Computed values

1. hexagonal ReB2 (P63/mmc): GGA-PBE K<sub>0</sub> 339 GPa [experiment: bulk modulus 360 GPa (hexagonal ReB2, synchrotron powder XRD in diamond anvil cell)]
2. beta-NaVO<sub>3</sub>: r2SCAN+rVV10 K<sub>0</sub> 43 GPa
3. Te<sub>4</sub>O<sub>11</sub>F<sub>2</sub> (No. 15): r²SCAN K<sub>0</sub> 59 GPa
4. TaV2B6 (P6/mmm): r²SCAN K<sub>0</sub> 301 GPa
5. HfNi<sub>3</sub> (No. 166): r²SCAN K<sub>0</sub> 201 GPa
6. Rb5Au3S4 (C2): r2SCAN+rVV10 K<sub>0</sub> 17 GPa
7. KCuP (No. 194): r²SCAN K<sub>0</sub> 49 GPa
8. NaLi<sub>2</sub>NbO<sub>4</sub> (No. 121): r²SCAN K<sub>0</sub> 51 GPa
9. Fe<sub>3</sub>Al<sub>2</sub>B<sub>3</sub>O<sub>12</sub> (No. 230): r2SCAN+U K<sub>0</sub> 248 GPa
10. colquiriite LiCaAlF<sub>6</sub>: r²SCAN K<sub>0</sub> 75 GPa
11. HoRu3B2 (P6/mmm): GGA-PBE K<sub>0</sub> 226 GPa
12. Ti2CuAlB5 (Cmcm): r²SCAN K<sub>0</sub> 223 GPa
13. Ca<sub>2</sub>Pb<sub>6</sub>Sn<sub>11</sub>O<sub>30</sub> (No. 148): r2SCAN+rVV10 K<sub>0</sub> 53 GPa
14. Tl<sub>2</sub>Cu<sub>2</sub>SiSe<sub>4</sub> (No. 72): r2SCAN+rVV10 K<sub>0</sub> 40 GPa
15. KTa(BO<sub>3</sub>)<sub>2</sub> (No. 166): r²SCAN K<sub>0</sub> 74 GPa
16. tetragonal Pt<sub>2</sub>MnGa: r²SCAN K<sub>0</sub> 191 GPa
17. BaB2O4 (R-3c): r2SCAN+rVV10 K<sub>0</sub> 48 GPa [experiment: BaB2O4 (β, R3): bulk modulus 60.6 GPa]
18. ScBC (No. 63): r²SCAN K<sub>0</sub> 155 GPa
19. NaUO3 (Pnma): r2SCAN+U K<sub>0</sub> 92 GPa
20. DyH2 (Fm-3m): GGA-PBE K<sub>0</sub> 84 GPa
21. Cr<sub>3</sub>O<sub>8</sub> (No. 12): r2SCAN+rVV10 K<sub>0</sub> 37 GPa
22. PrCoGe (No. 109): GGA-PBE K<sub>0</sub> 97 GPa
23. Be<sub>11</sub>C<sub>4</sub>N<sub>2</sub> (No. 156): r2SCAN+rVV10 K<sub>0</sub> 199 GPa
24. ZrC (No. 194): GGA-PBE K<sub>0</sub> 220 GPa [experiment: ZrC (NaCl type (B1), Fm-3m): bulk modulus 214.2 GPa (298 K, sample density 6.118 g/cm3)]